{"compound": "tetragonal Ti-Co-Ir-Cu compound TiCoIrCu", "space_group": "#93", "system": "on the lattice of TiCoIrAl", "method": "N12", "total magnetic moment per atom [Bohr magnetons per atom]": 0.12}
{"compound": "rhombohedral ScInGaNiO6", "space_group": "#146", "method": "mBEEF", "total magnetic moment per atom [Bohr magnetons per atom]": 0.10}
{"compound": "monoclinic Cr2TiTe2Se2", "space_group": "#8", "system": "-0.5% uniaxial strain along [100]", "method": "SOGGA11", "total magnetic moment per atom [Bohr magnetons per atom]": 0.90}
{"compound": "rhombohedral lead nickel oxide (Pb3NiO4)", "space_group": "#167", "method": "HSE06", "total magnetic moment per atom [Bohr magnetons per atom]": 0.25}
{"compound": "tetragonal Fe-Pd-Au compound Fe2Pd3Au", "space_group": "#123", "system": "spins alternating (100) planes", "method": "PBEsol", "total magnetic moment per atom [Bohr magnetons per atom]": 0.00}
{"compound": "tetragonal Mn-Pt compound MnPt3", "space_group": "#123", "expt.": "MnPt3 (Pm-3m): net moment = 1.01 μB/atom (give or take 0.08, on a bulk sample)", "method": "OFR2", "remark": "not the ground state", "total magnetic moment per atom [Bohr magnetons per atom]": 0.99}
{"compound": "trigonal Co-Ni-Ag compound Co2NiAg3", "space_group": "#156", "method": "LDA", "total magnetic moment per atom [Bohr magnetons per atom]": 0.65}
{"compound": "Mo2Co4PtGeSi4", "space_group": "I4mm", "method": "MS1", "total magnetic moment per atom [Bohr magnetons per atom]": 0.31}
{"compound": "monoclinic strontium zirconium iridium oxide (Sr2ZrIrO6)", "space_group": "#12", "method": "LDA", "total magnetic moment per atom [Bohr magnetons per atom]": 0.00}
{"compound": "tetragonal AmOCl", "space_group": "#129", "system": "+2.25% uniaxial strain along [110], other dimensions held", "method": "HSE06", "total magnetic moment per atom [Bohr magnetons per atom]": 2.00}
{"compound": "tetragonal Co-Ni compound Co5Ni4", "space_group": "#139", "system": "+1.5% shear strain between [001] and [110]", "method": "BEEF-vdW", "total magnetic moment per atom [Bohr magnetons per atom]": 1.17}
{"compound": "rhombohedral zirconium chromium nitride (Zr4CrN5)", "space_group": "#166", "method": "PBEsol", "total magnetic moment per atom [Bohr magnetons per atom]": 0.20}
{"compound": "orthorhombic Cr2OSeBr2", "space_group": "#59", "system": "at 1 GPa", "method": "HSE06", "total magnetic moment per atom [Bohr magnetons per atom]": 1.00}
{"compound": "Ca2VO4", "space_group": "I4/mmm", "method": "HSE06", "total magnetic moment per atom [Bohr magnetons per atom]": 0.14}
{"compound": "rhombohedral manganese cobalt aluminum germanide (Mn2Co4AlGe)", "space_group": "#166", "method": "r2SCAN", "total magnetic moment per atom [Bohr magnetons per atom]": 1.14}
{"compound": "trigonal titanium manganese fluoride (Ti2MnF9)", "space_group": "#164", "method": "TM", "total magnetic moment per atom [Bohr magnetons per atom]": 0.50}
{"compound": "tetragonal barium nickel nitride (Ba2NiN2)", "space_group": "#139", "method": "r2SCAN+rVV10", "total magnetic moment per atom [Bohr magnetons per atom]": 0.40}
{"compound": "rhombohedral bismuth vanadium chloride (BiVCl6)", "space_group": "#148", "method": "PBEsol", "total magnetic moment per atom [Bohr magnetons per atom]": 0.25}
{"compound": "Fe2Mn3Pt2Ni", "space_group": "Amm2", "method": "PBEsol", "total magnetic moment per atom [Bohr magnetons per atom]": 1.54}
{"compound": "monoclinic Pt-Co-Al compound PtCoAl", "space_group": "#12", "method": "r2SCAN", "total magnetic moment per atom [Bohr magnetons per atom]": 0.47}
{"compound": "MnPt7", "space_group": "I4/mmm", "method": "PBEsol", "total magnetic moment per atom [Bohr magnetons per atom]": 0.55}
{"compound": "VPt3", "space_group": "P63/mmc", "expt.": "VPt3 (Pm-3m): saturation moment per atom = 0.025 μB (4.2 K, high-field magnetization to 150 kOe)", "method": "HSE06", "total magnetic moment per atom [Bohr magnetons per atom]": 0.27}
{"compound": "monoclinic Pt-Fe compound PtFe5", "space_group": "#12", "system": "spins ferromagnetic", "method": "HSE06", "total magnetic moment per atom [Bohr magnetons per atom]": 2.56}
{"compound": "Zr2VS4Se2", "space_group": "P3m1", "method": "LDA", "total magnetic moment per atom [Bohr magnetons per atom]": 0.09}